[MACE-MPA-0 (machine-learned potential)] BaPbHf2O6 (space group Pmm2): K_0 = 153 GPa
[SevenNet-0 (machine-learned potential)] PtPdNi2 (space group C2/m): K_0 = 207 GPa
[r²SCAN] Mn (manganese) (space group Fm-3m): K_0 = 309 GPa [experiment: Mn (I-43m): bulk modulus = 118 GPa (293 K)]
[GFN1-xTB (tight binding)] TiMoS4 (space group P-6m2) (remark: doubtful: it relaxed to a cell whose proportions differ from the given one's by over 8%): K_0 = 54 GPa
[PET-OMat-S (machine-learned potential)] PtAgCuCo (space group Pmmm): K_0 = 144 GPa
[GGA-PBEsol] Al3PAs2 (space group P3m1): K_0 = 76 GPa
[MACE-MPA-0 (machine-learned potential)] CoPt2NiSi4 (space group Pm): K_0 = 184 GPa
[PET-MAD-S 1.6 (machine-learned potential)] ordered GeS0.125Se0.375Te0.5 (space group C2/m): K_0 = 55 GPa
[MACE-MPA-0+D3(BJ) (machine-learned potential)] Bi2S3 (bismuth sulfide) (space group R-3m): K_0 = 30 GPa [experiment: Bi2S3 (Pnma): bulk modulus = 36.6 GPa (pressure-volume equation of state)]
[GFN1-xTB (tight binding)] ordered Sn0.125Si0.875 (space group Pm): K_0 = 81 GPa
[PET-OMAD-S (machine-learned potential)] ordered In0.75Ga0.25Sb0.75As0.25 (space group Amm2): K_0 = 44 GPa
[GGA-PBE] 2H-indium arsenide: K_0 = 48 GPa [experiment: InAs (F-43m): bulk modulus = 58 GPa (300 K)]
[LDA] AlBNAs (space group P-6m2): K_0 = 80 GPa
[GFN1-xTB (tight binding)] ordered Sn0.3Si0.2Ge0.5 (space group R3m): K_0 = 63 GPa
[SevenNet-l3i5 (machine-learned potential)] ScAlO3 (scandium aluminate) (space group R3): K_0 = 160 GPa [experiment: ScAlO3 (orthorhombic perovskite, Pnma): bulk modulus = 232 GPa (298 K)]
[PET-OMat-S (machine-learned potential)] CoPt4Ni3Si8 (space group Pm): K_0 = 171 GPa